Computed values

WC gives Ag<sub>2</sub>Au<sub>4</sub>CuNiSn<sub>4</sub> (#12) (remark: doubtful: it includes the strain energy of another functional's geometry) an energy relative to the composition-weighted average of AgCuAu<sub>2</sub>Sn<sub>2</sub> and AgNiAu<sub>2</sub>Sn<sub>2</sub> in their Cmcm forms of -0.235 meV atom⁻¹.

PBEsol gives a neutral Se-on-Te antisite (site 1 of 2) in a sheet of Hf4SeS3Te4 (36-atom cell) a geometric thickness (center to center of the outermost atoms) of 3.432 angstrom, an average outward relaxation of the first-neighbor shell around the defect of -0.025 angstrom and a largest displacement magnitude among host-lattice atoms of 0.039 angstrom.

PBE predicts that cubic NaO<sub>3</sub>Ta (#221) has a cell volume per atom of 12.4 Å3/atom. As measured, it has a volume of 12.15 Å³/atom (diffraction).

HSE06 predicts that a sheet of InGaTe2 (Pm) (2 layers) has a computed E<sub>g</sub>^dir of 1.511 eV.